Computed values

the Sn2SiGe3 (010) surface [Cm] (8.4 Å slab, dangling bonds saturated with H) was studied in PBEsol+D3(BJ), where its EA equals 3.56 eV. Within DFT-PBEsol, Ta3Nb5N8 [Pm] is found to have a density of states N(E) averaged over approximately EF ± 0.4 eV of 0.198 states/eV per atom. Within DFT-PBEsol, L11 PtAg (remark: doubtful) is found to have a density of states N(E) averaged over approximately EF ± 0.4 eV of 0.477 states/eV per atom. The point defect Hf_{Nb} (site 1 of 2) in ordered Ta0.5Nb0.5Si2 [P2] (substituted fraction x = 1/6) was studied in DFT-PBEsol, where its ΔE_sub equals 0.17 eV. Within PBE+D3(BJ), the neutral point defect v_{S} (site 3 of 4) in ordered Hf0.75Zr0.25S2 [C2/m] (24-atom cell, chemical potentials of the pure elements) is found to have a defect formation energy of 4.25 eV. Within DFT-PBEsol, ordered TaAs0.75P0.25 [C2] is found to have a density ρ of 12.18 g/cc, a mean nearest-neighbour distance of 2.560 Å, an a of 4.817 Å, a b of 11.51 Å, a length of lattice vector c of 4.816 Å and a lattice angle β of the conventional cell of 90.27 deg. Within DFT-PBEsol, the ZrNbP (001) surface [Pnma] (4.1 Å thick film) is found to have a specific surface energy of 2.26 J m-2. Within DFT-r2SCAN, the cubic rubidium selenide (110) surface (5.7 Å thick film) is found to have a mean nearest-neighbour distance of 3.350 Å, a film thickness (nucleus to nucleus) of 2.938 Å and a minimum nearest-neighbour distance of 3.350 Å. A neutral Ga-on-Al antisite (next to 2 P and 2 Sb) in Al2Ga2PSb3 [Amm2] (32-atom cell, from the pure elements) was studied in DFT-PBEsol, where its defect formation energy equals 0.20 eV. A (110) film of RuNiAl2 (about 10 Å thick, with Co for the outermost Al) was studied in DFT-r2SCAN (remark: doubtful), where its WF equals 4.88 eV. Within rev-vdW-DF2, the GeMg2Se3 (11-20) surface [P-3m1] (7.9 Å thick film) is found to have an E_vac − E_VBM of 5.06 eV. Within MACE-MPA-0 (machine-learned potential), copper (Cu) [Fm-3m] is found to have an arithmetic mean of the Voigt and Reuss shear moduli of 45.76 GPa, an E_VRH of 122.9 GPa, a C11 of 157.6 GPa, a C12 of 117.4 GPa, a C44 of 78.57 GPa and a Poisson's ratio νH in the Hill approximation of 0.343. When Cu (Fm-3m) is measured, the shear modulus is 44 GPa (approximate value), the Young's modulus is 129.8 GPa (fcc), the C11 is 170 GPa (single crystal, 300 K, ultrasonic pulse-echo), the C12 is 122 GPa (fcc), the C44 is 75.4 GPa (at room temperature, by averaging published measurements, on single crystals) and the Poisson's ratio is 0.34 (fcc, 293 K). The neutral point defect v_{Te} in 1T-platinum ditelluride (27-atom cell, Pt-rich growth conditions) was studied in PET-OMat-S (machine-learned potential), where its defect formation energy equals 0.96 eV. Within DFT-PBE, Pb substituting for In (site 2 of 3) in In3Ga2P5 [Cm] (1 in 9) is found to have an a of 7.134 Å, a b of 4.118 Å, a length of lattice vector c of 16.94 Å, a mean dopant–neighbour distance over the 4 closest atoms of 2.678 Å and a relative change in volume per atom of 1.873 %. the Hf2TiCN2 (11-20) surface [P3m1] (6.3 Å thick film) was studied in DFT-r2SCAN, where its WF equals 3.38 eV. Within DFT-PBEsol, the Mg2Sn2As3 (11-20) surface [R3m] (10.1 Å thick film) is found to have a density of states N(E) averaged over approximately EF ± 0.2 eV of 0.155 states/eV per atom.